Compound, Space group, System, Functional, Remark, Result, measured
ordered In1.5Ga0.5O3, No. 146, -, PBE, -, ρ 6.826 g/cm³; ⟨d_NN⟩ 2.077 angstrom; lattice parameter along the a axis 5.455 angstrom; cell parameter along the c axis 14.45 angstrom; Ga-site bond length averaged over the 6 nearest neighbours 2.057 angstrom, -
TaNbN2, P-6, -0.5% biaxial strain in the (0001) plane, PBE, -, E_strained − E_unstrained 1.160 meV per atom; half-trace of the in-plane stress tensor (compression negative) -3.227 GPa, -
TaVGe2, No. 25, -, PW91, -, DOS near E_F (about ±0.2 eV) 0.560 states/eV per atom; Fermi velocity averaged over the Fermi surface 4.134 10⁵ m/s, -
beta-quartz silica, -, "biaxial ε_∥ = -1.5%, (11-20) plane", BKS (force field), -, average volume per atom 13.6 Å³ per atom, unstrained SiO2 (P6222): volume = 13.23 Å³/atom (diffraction)
CsCl-type silver chloride, -, -, GFN1-xTB (tight binding), -, average volume per atom 19.0 Å³ per atom, AgCl (Fm-3m): volume = 21.33 Å³/atom (diffraction)
In2GeSiO7, No. 8, "biaxial ε_∥ = +0.8%, (100) plane", PBEsol, -, average volume per atom 12.6 Å³ per atom, -
V2KO5, No. 59, -, HSE03, -, computed band-gap energy 1.03 eV, -
MoWCSi, No. 25, "under biaxial strain of +1% in the (100) plane, other dimensions fixed", LDA, -, computed band-gap energy 0.00 eV, -
GaIn2ScO6, No. 146, "biaxial ε_∥ = +3%, (0001) plane", PBEsol, -, average volume per atom 12.1 Å³ per atom, -
NbW2, Fmmm, +2.4% biaxial strain in the (001) plane, MACE-MPA-0 (machine-learned potential), -, E_strained − E_unstrained 24.84 meV per atom; half-trace of the in-plane stress tensor (compression negative) 9.280 GPa, -
B2 ruthenium aluminide, -, pressure: 6 GPa, r2SCAN, -, DOS near E_F (about ±0.2 eV) 0.735 states/eV per atom; Fermi velocity averaged over the Fermi surface 5.942 10⁵ m/s; melting temperature 2918 K, "RuAl (Pm-3m) at ambient pressure: melting point = 2000 °C, or 2273 K (congruent, approximate)"
TbMo2Fe10, Immm, -, PBE, -, average volume per atom 13.3 Å³ per atom, -
Cu3PTe4, No. 121, "biaxial ε_∥ = +1%, (100) plane", WC, -, DOS near E_F (about ±0.2 eV) 0.267 states/eV per atom, -
NiDy2BaS5, No. 140, -, PBE, -, lattice parameter along the a axis 7.609 angstrom; cell parameter along the c axis 13.48 angstrom, -
TiHfSnSrO6, No. 216, -, PBE, -, computed minimum direct band gap 2.585 eV, -
ordered GaP0.25As0.5Sb0.25, No. 160, -, PBEsol, -, E_f -0.24 eV atom⁻¹, -
WNb, No. 141, -, PET-OMat-S (machine-learned potential), -, average volume per atom 17.1 Å³ per atom, -
PbSnTl2I6, No. 83, -, PBE, -, average volume per atom 46.5 Å³ per atom, -
BiPt6Sb, No. 107, -, PET-OMAD-S (machine-learned potential), -, average volume per atom 17.0 Å³ per atom, -
VMo2WSe8, No. 6, -, r2SCAN+D3(BJ), -, E_f -0.62 eV atom⁻¹, -
CuAuI2, No. 156, -, WC, without LO-TO splitting, highest-frequency Γ mode without LO–TO splitting 148 1/cm, -
Cu4Zr3Si2, No. 189, -, PBE, -, DOS near E_F (about ±0.2 eV) 0.377 states/eV per atom, -
SbFeO3, No. 161, "collinear AFM, moments changing sign from one (0001) plane to the next", r2SCAN, -, magnetization M 0.00 μ_B/atom, -
CuZnMg, No. 74, -, PBE, -, average volume per atom 15.6 Å³ per atom, -